At the r2SCANh+SOC level, a neutral Sb-on-In antisite defect (Sb_{In}) (site 2 of 3) in indium aluminum antimonide In₅AlSb₆ in P4̄m2, no. 115 (cell size N_atoms = 24) shows a computed widest band gap in the vicinity of the Fermi level of 0.205 eV and a computed energy gap between occupied and unoccupied states of 0.205 eV. At the HSE level, a neutral Te vacancy (next to 1 Hf and 2 Nb) in a sheet of Hf2NbTe6 (27-atom cell) shows a density of electronic states g(E) within roughly 0.4 eV on either side of the Fermi level of 0.282 states/eV per atom. At the rev-vdW-DF2 level, a W substitutional on Sc (W_{Sc}) (8-fold site) in scandium nickel carbide Sc₃NiC₄ in Immm, no. 71 (1 of 12 replaced) shows a density of electronic states g(E) within roughly 0.4 eV on either side of the Fermi level of 0.366 states/eV per atom. At the HISS level, the (112̄0) facet of rubidium thallium sulfide RbTlS in P3m1, no. 156 (10.7 Å thick layer) shows an ionization potential of 4.37 eV. According to r2SCAN+SOC, a Zr substitutional on Ta (Zr_{Ta}) in titanium tantalum vanadium germanide TiTaV₂Ge₂ in P4mm, no. 99 (1 of 4 replaced) has a density of electronic states g(E) within roughly 0.4 eV on either side of the Fermi level of 0.468 states/eV per atom. At the r²SCAN level, a Zr substitutional on La (Zr_{La}) in lanthanum ruthenium palladium silicide LaRuPdSi₂ in I4̄m2, no. 119 (1 of 9 replaced) shows a density of electronic states g(E) within roughly 0.4 eV on either side of the Fermi level of 0.502 states/eV per atom. At the HSE level, an Al substitutional on Zn (Al_{Zn}) in ZnSr₂O₂I₂ in C2/m, no. 12 (1 of 6 replaced) shows a computed widest band gap in the vicinity of the Fermi level of 1.861 eV, a computed energy gap between occupied and unoccupied states of 1.470 eV, a net spin magnetic moment per cell of 1 μ_B and a highest spin magnetic moment among all atomic sites of 0.065 μ_B. According to HISS, the (010) surface of LiFeAl2O6 in C2/m (16.8 Å film) (remark: not the ground state) has a computed E_gap of 3.00 eV. In the lab, bulk TaYBa2O6 (Fm-3m) shows a band gap of 4.6 eV (powder, diffuse reflectance). According to r2SCAN+D3(BJ)-ATM, the tetragonal double perovskite TaYBa₂O₆(100) surface (5.9 Å thick layer) has a computed E_gap of 3.91 eV. According to rMS-RPBEl, the (100) facet of Ti₂Pt₂Pd intermetallic in P4/mbm, no. 127 (7.3 Å thick layer) has a density of electronic states g(E) within roughly 0.2 eV on either side of the Fermi level of 1.030 states/eV per atom. At the GGA-PBEsol level, the (112̄0) facet of BaIrRhCu intermetallic in R3m, no. 160 (8.7 Å thick layer) shows a net magnetization of 0.00 Bohr magnetons per atom. According to r²SCAN, the (110) facet of potassium sodium rhodium fluoride K₂NaRhF₆ in Fm3̄m, no. 225 (11.8 Å thick layer) has a surface energy of 0.52 J/m2. According to r²SCAN, the (101) facet of V₈Ru intermetallic in I4/mmm, no. 139 (8.4 Å thick layer) has a work function φ of 3.86 eV. Measurements on bulk SrSnO3 (Pnma) find a band gap of 4.16 eV. According to GGA-PBEsol, the (112̄0) facet of strontium tin oxide SrSnO₃ in R3̄c, no. 167 (5.8 Å thick layer) has a computed E_gap of 1.76 eV. According to GGA-PBEsol, a Br substitutional on Se (Br_{Se}) (next to 1 Ga and 3 Zn) in silver zinc gallium selenide AgZn₂GaSe₄ in Pm, no. 6 (1 of 16 replaced) has a computed energy gap between occupied and unoccupied states of 0.000 eV. According to r²SCAN, the (100) facet of La₃Bi₇ intermetallic in Cmmm, no. 65 (9.7 Å thick layer) has a work function φ of 4.06 eV. At the GGA-PBEsol level, the Al₃PAs₂(100) surface in I4̄m2, no. 119 (6.0 Å thick layer) shows a CBM depth below vacuum of 5.19 eV. According to GGA-PBEsol, Ba₄Te₂PS₇ in P1, no. 1 (long dopant–dopant distance) has a computed energy gap between occupied and unoccupied states of 0.351 eV. According to r²SCAN, a Co substitutional on Au (Co_{Au}) in A15 AuTi₃ (Co doping level: 12.5%) has a density of electronic states g(E) within roughly 0.4 eV on either side of the Fermi level of 1.069 states/eV per atom. According to PBEsol+SOC, the (110) facet of ScCo intermetallic in Pm3̄m, no. 221 (6.5 Å thick layer) has a highest spin magnetic moment among all atomic sites of 0.181 μ_B and a largest orbital moment magnitude on any atom of 0.014 μ_B. According to HISS, the (010) facet of manganese cobalt silicide Mn₂Co₃Si in Cmmm, no. 65 (17.9 Å thick layer) has a net magnetization of 1.88 Bohr magnetons per atom. According to GGA-PBEsol, a Cu substitutional on Co (Cu_{Co}) (site 3 of 5) in Co₅Pd₃ intermetallic in R3m, no. 160 (Cu doping level: 5%) has a unit cell dimension a of 2.605 angstrom, a c-axis lattice parameter of 49.96 angstrom, a mean dopant–neighbour distance over the 12 closest atoms of 2.539 angstrom and a lattice volume change on a per-atom basis of 0.283 %. At the PBEsol+SOC level, Cr₂FeAl intermetallic in F4̄3m, no. 216 (remark: doubtful) shows a net magnetization of 0.26 Bohr magnetons per atom. According to HSE, the (110) surface of Hf3ZrRh2 in P4/mmm (9.2 Å film) (remark: doubtful: it includes the strain energy of another functional's geometry) has a surface energy of 1.63 J/m2.